Computed values

r²SCAN gives SrAu2 [Imma] (remark: without LO-TO splitting) a highest Γ-point phonon frequency of 140 1/cm.

r²SCAN predicts that orthorhombic BiMg2O6P [Cmcm, orthorhombic] (remark: without LO-TO splitting) has a highest Γ-point phonon frequency of 1140 1/cm.

r2SCAN+rVV10 predicts that triclinic SnN2F4 [P-1, triclinic] (remark: has imaginary modes; without LO-TO splitting) has a highest Γ-point phonon frequency of 2412 1/cm.

r2SCAN+U gives triclinic SnAl2FeO6 [P1, triclinic] (remark: without LO-TO splitting) a highest Γ-point phonon frequency of 703 1/cm.

r²SCAN predicts that monoclinic Mg2BN2Br [C2/c, monoclinic] (remark: without LO-TO splitting) has a highest Γ-point phonon frequency of 1757 1/cm.

r2SCAN+rVV10 predicts that SbP5 [Cm] (remark: without LO-TO splitting) has a highest Γ-point phonon frequency of 458 1/cm.

r²SCAN predicts that purple plague (AuAl2) (remark: without LO-TO splitting) has a highest Γ-point phonon frequency of 260 1/cm.

r²SCAN gives beta-lead(IV) oxide (remark: without LO-TO splitting) a highest Γ-point phonon frequency of 639 1/cm. In the lab, PbO2 (P42/mnm) shows a highest zone-centre phonon of 653 cm⁻¹ (Raman).

r²SCAN predicts that orthorhombic Al2Ca3Si2 [Immm, orthorhombic] (remark: without LO-TO splitting) has a highest Γ-point phonon frequency of 430 1/cm.

r2SCAN+rVV10 gives Tb6OsI10 [P-1] (remark: without LO-TO splitting) a highest Γ-point phonon frequency of 177 1/cm.

r2SCAN+rVV10 predicts that rhombohedral In2Zn3Se6 [R3, rhombohedral] (remark: without LO-TO splitting) has a highest Γ-point phonon frequency of 238 1/cm.

r2SCAN+U predicts that monoclinic TiCoLa2O6 [P21/c, monoclinic] (remark: without LO-TO splitting) has a highest Γ-point phonon frequency of 699 1/cm.

r2SCAN+U+rVV10 gives monoclinic MnZrF6·5H2O [C2, monoclinic] (remark: without LO-TO splitting) a highest Γ-point phonon frequency of 3672 1/cm.

r²SCAN gives hexagonal magnesium nitride [P63/mmc, hexagonal] (remark: without LO-TO splitting) a highest Γ-point phonon frequency of 688 1/cm.

r2SCAN+U predicts that orthorhombic Fe4Sm2Ba2O11 [Cmmm, orthorhombic] (remark: without LO-TO splitting) has a highest Γ-point phonon frequency of 742 1/cm.

r²SCAN predicts that orthorhombic LiKO [Cmce, orthorhombic] (remark: without LO-TO splitting) has a highest Γ-point phonon frequency of 677 1/cm.